Simulation summary

compound & space group & case & measured & functional & remark & result \\
\hline
calcium trisulfide & Aea2, no. 41 & - & - & r²SCAN+D3(BJ)-ATM & without LO-TO splitting & highest Γ-point phonon frequency 497 cm-1 \\
CsRbSe & P4/nmm, no. 129 & constrained to the CsKSe lattice & - & DFT-LDA & - & calculated band gap E$_g$ 2.00 eV \\
Sr$_3$Ag$_2$Cd$_2$P$_4$ & P-3m1, no. 164 & - & - & r2SCAN meta-GGA & - & formation energy -0.83 eV atom⁻¹ \\
CsZnTlF$_4$ & I4mm, no. 107 & - & - & PET-MAD-S 1.6 (machine-learned potential) & without LO-TO splitting & highest Γ-point phonon frequency 406 cm-1 \\
NaBeBi & P6$_3$/mmc, no. 194 & - & - & r2SCAN meta-GGA & - & atomic volume 24.6 Å3/atom \\
YIn3O6 & R3 & - & - & DFT (PBEsol) & - & lowest zone-center optical phonon frequency (negative if imaginary) 128.5 cm-1; direction-averaged optical dielectric constant 4.758; n$_∞$ (orientational average) 2.181; optical anisotropy Δn (n$_e$ − n$_o$) -0.066 \\
NbHf$_2$SiC$_4$ & P3m1, no. 156 & - & - & HISS & - & near-Fermi-level density of states (DOS, window half-width ≈ 0.2 eV) 0.381 states/eV per atom \\
scandium orthoniobate & C2/m, no. 12 & - & - & SevenNet-l3i5 (machine-learned potential) & without LO-TO splitting & highest Γ-point phonon frequency 845 cm-1 \\
Al$_2$SSe$_2$ & Cm, no. 8 & - & - & DFT (PBEsol) & - & formation energy -0.87 eV atom⁻¹ \\
InAl5Sb6 & P3m1 & on the lattice of InGa5Sb6 & - & HSE06 hybrid DFT & - & calculated E$_g$^dir 1.237 eV \\
LaAuCu4 & F-43m & - & - & PET-OMat-S (machine-learned potential) & - & lowest zone-center optical phonon frequency (negative if imaginary) 74.66 cm-1 \\
cotunnite-type plumbous bromide & Pnma, no. 62 & - & optical gap = 3.97 eV (8 K, polarized reflectance) & DFT-LDA & - & calculated band gap E$_g$ 2.95 eV \\
Si$_3$Se$_4$ & Pbam, no. 55 & uniaxial strain ∥ [010]: -1.6% & - & DFT (PBEsol) & - & calculated band gap E$_g$ 0.00 eV \\
GdSF & P4/nmm & - & - & DFT (PBEsol) & - & lowest zone-center optical phonon frequency (negative if imaginary) 85.35 cm-1 \\
Zr$_2$Zn & C2/m, no. 12 & - & - & DFT (PBEsol) & - & atomic volume 19.7 Å3/atom \\
Hf$_2$TiSiO$_8$ & I-4m2, no. 119 & - & - & mBEEF & - & atomic volume 11.3 Å3/atom \\